Calculated properties

| formula | symmetry | case | theory | remark | result | measured |
|---|---|---|---|---|---|---|
| monoclinic Bi2SbGaTe6 | Cm, #8 | +0.5% biaxial strain in the (100) plane | rev-vdW-DF2 | - | strain energy 0.242 meV per atom; ⟨σ_∥⟩ (tension positive) 0.274 GPa | - |
| orthorhombic C2SiN4 | Imma, #74 | - | MACE-MPA-0 (machine-learned potential) | doubtful: it relaxed to a cell whose proportions differ from the given one's by over 8% | volume 8 Å^3/atom | - |
| tetragonal HfO2 | - | +2% uniaxial strain along [001] | PBEsol | doubtful | static k value 84 | unstrained HfO2 (phase not stated): static permittivity 25 (298 K) |
| rutile FeF2 | P4_2/mnm, #136 | +2.25% shear strain between [110] and [001] | r2SCAN+rVV10 | doubtful: it includes the strain energy of another functional's geometry | strain energy 0.641 meV per atom | - |
| orthorhombic MoFeAs2 | Pmn2_1, #31 | -1.5% biaxial strain in the (100) plane | PBE | - | unit-cell edge length a 3.399 Å; cell parameter along the b axis 5.722 Å; cell parameter along the c axis 6.248 Å; crystallographic density D_x 8.243 g/cm^3; average nearest-neighbor distance 2.455 Å; minimum first-shell coordination distance d_min of Mo 2.441 Å | - |
| tetragonal ZrTi2PbO6 | I-42m, #121 | - | PBEsol | - | volume 11 Å^3/atom | - |
| SnWO5 | I4mm | at 12 GPa | HSE06@PBE | - | calculated VBM–CBM gap 3.6 eV | - |
| orthorhombic Pd2Ag3LiH4 | Amm2, #38 | +2% uniaxial strain along [100] | rev-vdW-DF2 | - | density of states within about 0.2 eV of the Fermi energy 0.128 states/eV per atom | - |
| α-Ga2O3 | R-3c, #167 | +3% biaxial strain in the (0001) plane | PBEsol | - | conduction-band effective mass 0.20 m₀ | Ga2O3 (alpha (corundum, rhombohedral), R-3c): electron mass 0.316 m_e (film, along c, infrared ellipsometry) |
| IrCoAl2 | P21 | - | PBE | - | crystallographic density D_x 9.485 g/cm^3; average nearest-neighbor distance 2.440 Å; unit-cell edge length a 4.731 Å; cell parameter along the b axis 4.761 Å; cell parameter along the c axis 4.743 Å; conventional unit-cell parameter β 90.34 ° | - |
| orthorhombic AgNaK4Cl6 | Cmmm, #65 | +3.38% shear strain between [010] and [001] | revPBE+D3(BJ) | doubtful | hole effective mass m_h* harmonically averaged over directions 1.942 m₀ | - |
| tetragonal TaLaCa2O6 | I4/m, #87 | - | PET-OMat-S (machine-learned potential) | - | lowest zone-center optical phonon frequency (negative if imaginary) -194.4 cm^-1 | - |